DFT-r2SCAN gives MnAu4 [I4/m] a lattice constant a of 6.521 Å, a cell length c of 4.007 Å, a density ρ of 16.43 g/cm^3 and an average nearest-neighbour interatomic distance of 2.850 Å. As measured, MnAu4 (I4/m) has a = 6.459, c = 4.042 Å (tetragonal Ni4Mo-type, X-ray diffraction) and a density of 16.7 g/cm³ (ordered tetragonal).